Simulation summary

Ga2SiSe [I-42d]
functional: DFT-HSE06
volume per atom: 23.4 Å³ per atom

CuZnCl3 [Cmc2_1]
functional: PET-MAD-S 1.6+D3(BJ) (machine-learned potential)
volume per atom: 21.4 Å³ per atom

ordered HgS0.5Te0.5 [P-4m2], biaxially strained by +3% in the (001) plane
functional: CHGNet 0.3.0 (machine-learned potential)
volume per atom: 31.7 Å³ per atom

Mg3NF3 [Pm-3m]
functional: DFT (LDA)
volume per atom: 10.3 Å³ per atom
experiment: volume 10.71 Å³/atom (diffraction)

ordered In0.5Ga0.5YN2 [R3m], uniaxial [11-20] strain of +2.4%
functional: PET-OMAD-S+D3(BJ) (machine-learned potential)
volume per atom: 15.4 Å³ per atom

B5P3AsSb [R3m]
functional: MACE-MPA-0 (machine-learned potential)
volume per atom: 13.4 Å³ per atom

ordered Ta0.5Nb0.5SiC2 [P3m1]
functional: revTPSS
volume per atom: 12.3 Å³ per atom

ordered Cd0.25Zn0.75Te [Pmm2]
functional: DFT-PBEsol
volume per atom: 29.4 Å³ per atom

CZSiS (Cu2ZnSiS4) [Pc], uniaxial [100] strain of +2%
functional: DFT-PBEsol
volume per atom: 17.7 Å³ per atom
experiment: unstrained Cu2ZnSiS4 (Pmn21): volume 18.26 Å³/atom (296 K, diffraction)

ordered NaCd0.5Zn0.5F3 [Fm-3m]
functional: MS2
volume per atom: 14.6 Å³ per atom

cobalt monoboride (CoB) [Pnma], biaxially strained by -1.6% in the (001) plane
functional: HISS
volume per atom: 7.1 Å³ per atom
experiment: unstrained CoB (Pnma): volume 7.86 Å³/atom (diffraction)

CuAl3 [Pm-3m]
functional: SCAN+rVV10
volume per atom: 14.5 Å³ per atom

1T-platinum ditelluride
functional: SevenNet-0 (machine-learned potential)
volume per atom: 26.4 Å³ per atom
experiment: volume 24.43 Å³/atom (diffraction)

Nb5Ni [Cmmm], pressure: 15 GPa
functional: DFT-r2SCAN
volume per atom: 15.6 Å³ per atom
experiment: Nb5Ni (Fd-3m) at ambient pressure: volume 16.44 Å³/atom (diffraction)

TiPdPtIn [F-43m]
functional: HISS+SOC
volume per atom: 16.2 Å³ per atom

Ta2WMoP4 [Pmm2]
functional: DFT-r2SCAN
volume per atom: 15.1 Å³ per atom